DFT results

(100) TlCu2Te2 surface (space group I4/mmm), 3.9 Å thick film | r2SCAN meta-GGA | calculated electronic band gap: 0.00 eV
(100) Cu2MoTi surface (space group Pmn21), 8.8 Å thick film | DFT (PBEsol) (remark: doubtful: it includes the strain energy of another functional's geometry) | surface energy γ: 1.94 J/m^2
AgLi4Cl5 (space group R-3m), mercury substituting for lithium (Hg_Li) (site 2 of 2), 1 out of 12 | DFT (PBE) (remark: doubtful) | total magnetization of the cell: 0.123 μ_B | maximum spin magnetic moment on a single atom: 0.037 μ_B
HfSSe (space group P3m1), atomically thin sheet, 2 monolayers | PBE+D3(BJ) | electron affinity (EA): 5.05 eV
Cd2Zn2Te3Se (space group R3m) | DFT-LDA | harmonic average of the effective mass of holes over crystal directions: 0.178 m_0
(0001) Mo2P2O surface (space group R-3m), 12.4 Å thick film | r2SCAN meta-GGA | vacuum work function: 4.84 eV
In2Ga6P6AsSb (space group Cm) | AM05 | cell volume per atom: 23.2 A^3/atom
ordered In0.25Al0.75P (space group Cm) | DFT (PBEsol) | calculated electronic band gap: 1.58 eV
ordered W0.5Mo0.5 (space group C2/m), neutral tungsten antisite on the molybdenum site (W_Mo) (next to 4 Mo and 4 W), 24-site supercell, μ_Mo at the Mo-rich limit | r2SCAN meta-GGA | formation energy E_f: 0.00 eV
(010) orthorhombic platinum silicide surface (space group Pnma), 7.2 Å thick film | DFT (PBEsol) | mean nearest-neighbour distance: 2.370 Å | z_max − z_min of the slab's atomic positions: 5.372 Å | shortest interatomic contact: 2.343 Å
MgNiO2 (space group R-3m), (11-20) surface, 4.5 Å film | DFT (PBEsol) | E_vac − E_VBM: 4.01 eV
orthorhombic germanium selenide, atomically thin sheet, 2 monolayers | r2SCAN meta-GGA | calculated electronic band gap: 1.23 eV [measured: GeSe (Pnma): band gap 1.26 eV (nanostructure, 4 layers, diffuse reflectance)]
ordered Si0.5Ge0.5 (space group P21/m), -1.2% biaxial strain in the (001) plane ({110} of the parent cubic lattice) | DFT-LDA | calculated widest DOS gap near the Fermi level EF: 0.438 eV | calculated electronic gap between occupied and empty levels: 0.438 eV [measured: Si0.5Ge0.5 (alloy, amorphous): optical gap 1.45 eV (film, hydrogenated a-Si,Ge:H, about 50 at.% Ge, glow discharge, Tauc plot)]
I-gold(I) bromide | DFT-LDA | formation energy per atom: -0.19 eV atom⁻¹ [measured: AuBr (phase not stated): formation enthalpy -14 kJ/mol (298 K)]
1T-SnSSe, atomically thin sheet, 2 monolayers | HSE06@PBE (remark: doubtful) | E_vac − E_VBM: 6.31 eV
BiSbTe3 (space group R3m), sheet, 2 layers | PBE+D3(BJ) | me*: 0.09 m_0
(001) Zn2C surface (space group P42/mnm), 6.6 Å thick film | r2SCAN meta-GGA | vacuum work function: 5.05 eV
ordered Cs0.5Rb0.5Cl (space group P4/mmm), barium substituting for rubidium (Ba_Rb), doped at 1 in 8, biaxially strained by +2% in the (001) plane | DFT (PBE) | substitutional energy: 1.05 eV
ordered W0.5Mo0.5S2 (space group P-3m1), chlorine substituting for sulfur (Cl_S) (site 1 of 4), with 12.5% chlorine | PBE+D3(BJ) | calculated electronic gap between occupied and empty levels: 0.000 eV
(11-20) L11 CuNi surface (space group R-3m), 3.8 Å thick film | DFT (PBEsol) | calculated electronic band gap: 0.00 eV
Y2TaNbO8 (space group C2), neutral Y vacancy (site 2 of 2), 24-atom cell, from the pure elements | TPSS (remark: doubtful: it includes the strain energy of another functional's geometry) | formation energy E_f: 14.86 eV
silver sulfide (Ag2S) (space group Cmcm), (100) face, 4.6 Å thick film | DFT (PBE) (remark: doubtful: it includes the strain energy of another functional's geometry) | surface energy γ: 0.17 J/m^2
Mn2SrP2 (space group P-3m1), neutral phosphorus vacancy (V_P), cell size N_atoms = 30 | DFT (PBEsol) | average outward displacement of the defect's nearest neighbors: -0.045 Å | maximum host-atom displacement: 0.051 Å
NbHf2TiO8 (space group Pmmm), neutral hafnium vacancy (V_Hf) (site 1 of 2), 36-atom simulation cell, with respect to the elemental phases | SevenNet-0 (machine-learned potential) | formation energy E_f: 8.36 eV